formula, space group, system, experimental value, method, result
C7H8Te, P21, -, -, rVV10, Te-site bond distance averaged over the first neighbor shell 1.692 Å
MoVS2Se2, "R3m, No. 160", -1.6% biaxial strain in the (0001) plane, -, rev-vdW-DF2, electronic density of states near the Fermi level (within about 0.2 eV) 0.295 states/eV per atom; spin polarization near E_F -25.84 %; largest atomic spin magnetic moment 0.690 μ_B; energy relative to the unstrained structure 6.727 meV/atom; mean in-plane stress σ_∥ (positive = tensile) -3.604 GPa
Tl2WBr6, Fm-3m, -, -, r²SCAN+SOC, enthalpy of formation -0.79 eV/atom
HgIn4S3, "P2/c, No. 13", -, -, r2SCAN, electronic density of states near the Fermi level (within about 0.4 eV) 0.260 states/eV per atom
Au3BiSe4, I-42m, -, -, HSE06, calculated band gap 0.00 eV
Pd5Re, "Cmmm, No. 65", +1.2% biaxial strain in the (001) plane, -, optPBE-vdW, electronic density of states near the Fermi level (within about 0.2 eV) 0.992 states/eV per atom; energy relative to the unstrained structure 3.337 meV/atom; mean in-plane stress σ_∥ (positive = tensile) 2.816 GPa
MnSrSeO6, "P312, No. 149", -, -, ωB97X, magnetic moment per atom 0.33 μB per atom
Cd4MgS4Te, "R3m, No. 160", +2.4% uniaxial strain along [0001], -, r²SCAN+SOC, energy relative to the unstrained structure 3.085 meV/atom; uniaxial stress σ (positive in tension) 1.575 GPa
Zn7SrO8, "P3m1, No. 156", -, -, HSE06, calculated minimum direct band gap 2.643 eV
Li2USe3, C2/m, -, -, PBEsol, enthalpy of formation -1.16 eV/atom
Ga3CuLa, "I4mm, No. 107", -, "a = 4.284, c = 10.448 Å (293 K, diffraction)", r2SCAN, lattice constant a 4.284 Å; c 10.39 Å; crystallographic density D_x 7.170 g cm⁻³; mean nearest-neighbor separation 2.585 Å; shortest Ga nearest-neighbour distance 2.413 Å; longest Ga–X distance (X = first-shell neighbor) 2.666 Å
ZrCo2Sb2, P-3m1, at 6 GPa, -, AM05, electronic density of states near the Fermi level (within about 0.2 eV) 0.778 states/eV per atom